Simulation summary

At the PET-OMat-S (machine-learned potential) level, TaSb (space group P6<sub>3</sub>/mmc, no. 194) shows an atomic volume of 23 Å³ per atom.
When MgCNi3 (Pm-3m) at ambient pressure is measured, the plasma energy is 2.11 eV (polycrystal, 300 K, Drude-Lorentz fit to infrared conductivity). According to PBE, MgCNi3 (space group Pm-3m) (at 9 GPa) has a DOS within ~0.2 eV of E<sub>F</sub> of 0.856 states/eV per atom, a direction-averaged ω<sub>p</sub> of 3.401 eV and a mean ρ<sub>0</sub> × λ over crystal directions of 11.00 10⁻¹⁶ Ω m².
According to PBEsol, In2Al2PSb3 (space group R3m) has a DOS within ~0.2 eV of E<sub>F</sub> of 0.048 states/eV per atom.
According to PET-OMAD-S (machine-learned potential), ordered Li<sub>0.5</sub>K<sub>0.5</sub>Br (space group P4/mmm, no. 123) has an enthalpy of formation of -1.6 eV atom⁻¹.
According to PET-MAD-S 1.6 (machine-learned potential), indium phosphide (InP) (space group P6<sub>3</sub>mc, no. 186) (on the lattice of InAs) has a softest optical mode frequency at q = 0 (negative if unstable) of 63.20 1/cm.
According to LDA, Pb2HfNbO6 (space group P4/mmm) (+1.5% biaxial strain in the (001) plane) has a DOS within ~0.2 eV of E<sub>F</sub> of 0.376 states/eV per atom.
According to PBE, MgCaAsBr (space group Pmm2, no. 25) (at 1 GPa) has a theoretical E<sub>g</sub>^dir of 1.307 eV.
At the rev-vdW-DF2 level, GaSc3O6 (space group R3) (+2% biaxial strain in the (0001) plane, other dimensions held) shows an electron effective mass of 1.86 m_0.
According to r²SCAN, NiCo<sub>3</sub>Si<sub>8</sub> (space group R-3m, no. 166) (-1% biaxial strain in the (0001) plane) has a DOS within ~0.4 eV of E<sub>F</sub> of 0.243 states/eV per atom.
According to PBEsol, PdNiCu4Ga4 (space group P4mm) has an enthalpy of formation of -0.2 eV atom⁻¹.
According to PBE+D4, Cd2SSe (space group P3m1) (+1.5% biaxial strain in the (0001) plane) has a softest optical mode frequency at q = 0 (negative if unstable) of 31.16 1/cm.
At the PBEsol level, Cd3ZnS2Se2 (space group Cmm2) shows a reciprocal of the direction-averaged inverse hole effective mass of 0.226 m_0.
Measurements on HFeO2 (Pnma) find an ordered moment of 3.64 μB (for Fe, 64.8 K, neutron powder diffraction). According to WC, goethite (HFeO2) (space group Pnma) has a largest single-site spin moment (m<sub>max</sub>) of 3.616 μ_B.
In experiments on unstrained KTaO3 (Pm-3m), the smallest direct gap is 4.15 eV (295 K, spectroscopic ellipsometry). At the HSE06@PBE level, KTaO3 (space group Pm-3m) (+3% uniaxial strain along [110]) shows a theoretical E<sub>g</sub>^dir of 4.352 eV.
Measurements on Ge (Fd-3m) find a volume of 22.63 Å³/atom (298 K, diffraction). At the PBE level, BC8 germanium shows an atomic volume of 22 Å³ per atom.
At the PET-MAD-S 1.6 (machine-learned potential) level, InSbSeTe<sub>2</sub> (space group Imm2, no. 44) (remark: without LO-TO splitting) shows a highest optical phonon frequency at Γ of 153 1/cm.